1. Sc2S2Te (space group Immm), +4.5% isotropic strain within the (100) plane: DFT (r2SCAN) unit-cell parameter a 3.835 Å, length of lattice vector b 5.329 Å, unit-cell parameter c 13.21 Å, crystallographic density D_x 3.465 g/cc, average nearest-neighbour interatomic distance 2.639 Å, distance from sulfur to the closest atom in its first coordination shell 2.559 Å
2. α-Ti (space group P63/mmc): DFT (PBEsol) unit-cell parameter a 2.901 Å, unit-cell parameter c 4.590 Å, crystallographic density D_x 4.752 g/cc, average nearest-neighbour interatomic distance 2.841 Å, distance from titanium to the closest atom in its first coordination shell 2.841 Å, longest Ti–X distance (X = first-shell neighbor) 2.901 Å; vs measured: a = 2.95, c = 4.684 Å (hcp, 298 K, average of several determinations), density 4.5 g/cm³ (wire)
3. Mg6SSe5 (space group C2/m): DFT (r2SCAN) unit-cell parameter a 6.649 Å, length of lattice vector b 11.52 Å, unit-cell parameter c 6.647 Å, crystallographic density D_x 3.963 g/cc, average nearest-neighbour interatomic distance 2.679 Å, β (conventional cell) 109.5 degrees
4. Ta2Nb2CN (space group P3m1): DFT (r2SCAN) unit-cell parameter a 3.116 Å, unit-cell parameter c 9.793 Å, crystallographic density D_x 11.57 g/cc, average nearest-neighbour interatomic distance 2.179 Å, distance from carbon to the closest atom in its first coordination shell 2.184 Å, longest C–X distance (X = first-shell neighbor) 2.198 Å
5. K3RbGe2As4 (space group Cm): DFT (r2SCAN) unit-cell parameter a 15.26 Å, length of lattice vector b 6.579 Å, unit-cell parameter c 7.112 Å, crystallographic density D_x 3.397 g/cc, average nearest-neighbour interatomic distance 2.858 Å, β (conventional cell) 117.5 degrees
6. YAg2In (space group I4/mmm): DFT (r2SCAN) unit-cell parameter a 4.916 Å, unit-cell parameter c 6.953 Å, crystallographic density D_x 8.291 g/cc, average nearest-neighbour interatomic distance 3.010 Å, average bond length from Ag to its 8 closest atoms 3.010 Å
7. TiCoAl (space group I4mm): DFT (r2SCAN) unit-cell parameter a 2.820 Å, unit-cell parameter c 10.11 Å, crystallographic density D_x 5.525 g/cc, average nearest-neighbour interatomic distance 2.490 Å, distance from titanium to the closest atom in its first coordination shell 2.530 Å, longest Ti–X distance (X = first-shell neighbor) 3.014 Å
8. B2 iron monoaluminide: DFT (PBEsol) unit-cell parameter a 2.846 Å, crystallographic density D_x 5.969 g/cc, average nearest-neighbour interatomic distance 2.464 Å, average bond length from Al to its 8 closest atoms 2.464 Å; vs measured: a = 2.91 Å (B2), density 5.6 g/cm³
9. WMoNiAl (space group F-43m): DFT (r2SCAN) unit-cell parameter a 6.097 Å, crystallographic density D_x 10.71 g/cc, average nearest-neighbour interatomic distance 2.640 Å
10. ScAuAg (space group I4mm), +1% uniaxial strain along [110]: DFT (r2SCAN) unit-cell parameter a 3.557 Å, unit-cell parameter c 8.779 Å, crystallographic density D_x 10.46 g/cc, average nearest-neighbour interatomic distance 2.866 Å, distance from gold to the closest atom in its first coordination shell 2.858 Å, longest Au–X distance (X = first-shell neighbor) 3.008 Å
11. indium(II) oxide (space group I4/mmm): DFT (r2SCAN) unit-cell parameter a 3.923 Å, unit-cell parameter c 9.514 Å, crystallographic density D_x 5.934 g/cc, average nearest-neighbour interatomic distance 2.199 Å
12. LaHfGa2 (space group Cmmm): DFT (r2SCAN) unit-cell parameter a 5.082 Å, length of lattice vector b 5.090 Å, unit-cell parameter c 6.826 Å, crystallographic density D_x 8.592 g/cc, average nearest-neighbour interatomic distance 2.888 Å, average bond length from Hf to its 8 closest atoms 2.879 Å
13. Ti5In (space group P-62m), -0.5% isotropic strain within the (0001) plane: DFT (r2SCAN) unit-cell parameter a 5.074 Å, unit-cell parameter c 4.773 Å, crystallographic density D_x 5.527 g/cc, average nearest-neighbour interatomic distance 2.906 Å, distance from titanium to the closest atom in its first coordination shell 2.888 Å, longest Ti–X distance (X = first-shell neighbor) 2.950 Å
14. La4Sc (space group R-3m), 1 GPa: DFT (r2SCAN) unit-cell parameter a 3.617 Å, unit-cell parameter c 43.76 Å, crystallographic density D_x 6.034 g/cc, average nearest-neighbour interatomic distance 3.491 Å, distance from lanthanum to the closest atom in its first coordination shell 3.406 Å, longest La–X distance (X = first-shell neighbor) 3.713 Å
15. ScNi (space group Pm-3m): DFT (PBEsol) unit-cell parameter a 3.124 Å, crystallographic density D_x 5.646 g/cc, average nearest-neighbour interatomic distance 2.705 Å; vs measured: a = 3.171 Å (CsCl type)
16. RuGa2 (space group Fddd): hybrid DFT (HSE06) unit-cell parameter a 4.725 Å, length of lattice vector b 8.167 Å, unit-cell parameter c 8.674 Å, crystallographic density D_x 9.546 g/cc, average nearest-neighbour interatomic distance 2.554 Å, distance from ruthenium to the closest atom in its first coordination shell 2.554 Å; vs measured: a = 8.19, c = 8.712 Å (orthorhombic TiSi2 type, ceramic, powder XRD, on the paper's own axes)
17. Cs2FBr (space group R-3m): hybrid DFT (HSE06) unit-cell parameter a 4.664 Å, unit-cell parameter c 23.71 Å, crystallographic density D_x 4.069 g/cc, average nearest-neighbour interatomic distance 3.244 Å
18. TiCuB (space group Cmcm): DFT (r2SCAN) unit-cell parameter a 3.252 Å, length of lattice vector b 13.24 Å, unit-cell parameter c 3.007 Å, crystallographic density D_x 6.270 g/cc, average nearest-neighbour interatomic distance 2.116 Å
19. MgNbVO2F8 (space group Cm), under uniaxial strain of +3.6% in the [100] direction: r²SCAN+D3(BJ) unit-cell parameter a 9.026 Å, length of lattice vector b 6.531 Å, crystallographic density D_x 3.007 g/cc, average nearest-neighbour interatomic distance 1.817 Å, distance from fluorine to the closest atom in its first coordination shell 1.824 Å, longest F–X distance (X = first-shell neighbor) 2.022 Å
20. Mg2Cd2HgTe5 (space group R3m), at 1.5 GPa: hybrid DFT (HSE06) unit-cell parameter a 4.566 Å, unit-cell parameter c 55.64 Å, crystallographic density D_x 5.515 g/cc, average nearest-neighbour interatomic distance 2.783 Å, distance from mercury to the closest atom in its first coordination shell 2.803 Å, longest Hg–X distance (X = first-shell neighbor) 2.806 Å
21. La2AsSb (space group P4/mmm): DFT (r2SCAN) unit-cell parameter a 4.519 Å, unit-cell parameter c 6.396 Å, crystallographic density D_x 6.032 g/cc, average nearest-neighbour interatomic distance 3.196 Å
22. LaH2Br (space group R-3m): HSE06+D3 unit-cell parameter a 4.020 Å, unit-cell parameter c 32.07 Å, crystallographic density D_x 4.902 g/cc, average nearest-neighbour interatomic distance 2.523 Å, distance from hydrogen to the closest atom in its first coordination shell 2.332 Å, longest H–X distance (X = first-shell neighbor) 2.687 Å
23. AuGeP (space group R3m): DFT (r2SCAN) unit-cell parameter a 3.596 Å, unit-cell parameter c 17.49 Å, crystallographic density D_x 7.646 g/cc, average nearest-neighbour interatomic distance 2.333 Å
24. 1T-platinum disulphide (space group P-3m1), 1.5 GPa: r²SCAN+D3(BJ) unit-cell parameter a 3.553 Å, unit-cell parameter c 4.838 Å, crystallographic density D_x 8.137 g/cc, average nearest-neighbour interatomic distance 2.383 Å, distance from sulfur to the closest atom in its first coordination shell 2.383 Å, longest S–X distance (X = first-shell neighbor) 2.383 Å; vs measured: PtS2 (CdI2 type, P-3m1) at ambient pressure: a = 3.544, c = 5.029 Å; PtS2 (P-3m1) at ambient pressure: density 7.66 g/cm³ (298 K)